First-principles data

[LDA] CuBO2 (space group C2/c): computed band gap = 1.96 eV
[LDA] rock-salt magnesium selenide: computed band gap = 1.72 eV; vs experiment: MgSe (zincblende, F-43m): band gap = 4.0 eV
[HSE] Rh₄NiAu (space group P4/mmm): computed band gap = 0.00 eV
[RS-DDH] Mg₄SiGeO₈ (space group F4̄3m): computed band gap = 7.43 eV
[r²SCAN] Na₂Be₂AsP (space group C2/m): computed band gap = 1.60 eV
[mBEEF] BaAu₂Ga₂ (space group I4/mmm), uniaxially strained by +1.5% along [001]: computed band gap = 0.00 eV
[HSE] MgTl₂SiTe₄ (space group I4̄2m), +3% strain along the [100] axis, no transverse cell relaxation: computed band gap = 1.20 eV
[r2SCAN+SOC] CrC (chromium monocarbide) (space group Fm3̄m), under biaxial strain of +1.6% in the (110) plane: computed band gap = 0.00 eV
[HSE] Cu₂HgSnS₃Te (space group Cm) (remark: doubtful): computed band gap = 0.62 eV
[rev-vdW-DF2] In₂ZrTi (space group P4mm): computed band gap = 0.00 eV
[HSE06+D3(BJ)] HfSSe (space group P3m1), under biaxial strain of -3% in the (0001) plane: computed band gap = 0.89 eV
[HSE] CuF₃ (copper(III) fluoride) (space group R3̄c) (remark: doubtful): computed band gap = 0.00 eV
[HSE03] Ni₂CuAl (space group P4/mmm): computed band gap = 0.00 eV
[HSE] SnSi4Ge (space group Cm) (remark: doubtful): computed band gap = 0.28 eV
[HSE] Ti₄PtS₅Se₅ (space group P3m1): computed band gap = 0.00 eV
[PBEsol0+SOC] AgPb₂Br₅ (space group C2/c), at 1 GPa: computed band gap = 3.01 eV
[LDA] ScCu4Cd (space group F-43m), -1.2% biaxial strain in the (110) plane: computed band gap = 0.00 eV
[r2SCAN+rVV10] La2CoSi (space group R3m): computed band gap = 0.00 eV
[HISS] LaTaO₄ (lanthanum tantalate) (space group P4/nbm): computed band gap = 6.74 eV
[r2SCAN+SOC] BaPtSn₃ (space group I4mm): computed band gap = 0.00 eV
[HSE] ScSbS (space group P4/nmm): computed band gap = 0.00 eV
[HSE12] B1 aluminum nitride: computed band gap = 6.54 eV; vs experiment: AlN (wurtzite, P63mc): band gap = 6.0 eV (300 K)
[B1WC] Li₃SbS₄ (lithium thioantimonate) (space group I4̄2m): computed band gap = 3.35 eV
[HSE] LaLu₄AgS₈ (space group R3m): computed band gap = 2.99 eV
[HSE] Ir2InCd (space group P4/mmm): computed band gap = 0.00 eV
[AM05] Sn₅GeSi₂C₂ (space group Cm): computed band gap = 0.00 eV
[HSE] Mo2BSi (space group P63/mmc): computed band gap = 0.00 eV
[DSH] Pb2ZnI6 (space group P-31m), on the lattice of Pb2CdI6: computed band gap = 3.70 eV
[N12-SX] FrCsAgTlCl₆ (space group F4̄3m): computed band gap = 0.53 eV
[GGA-PBEsol] CrTaAs₂ (space group P3̄m1): computed band gap = 0.00 eV
[rVV10] ZrS₃ (zirconium trisulfide) (space group P2₁/m): computed band gap = 1.15 eV; vs experiment: band gap = 2.0 eV (roughly, at an unstated temperature)
[DD-RSH-CAM+SOC] InAl₄P₃As₂ (space group R3m), at 1.5 GPa: computed band gap = 1.86 eV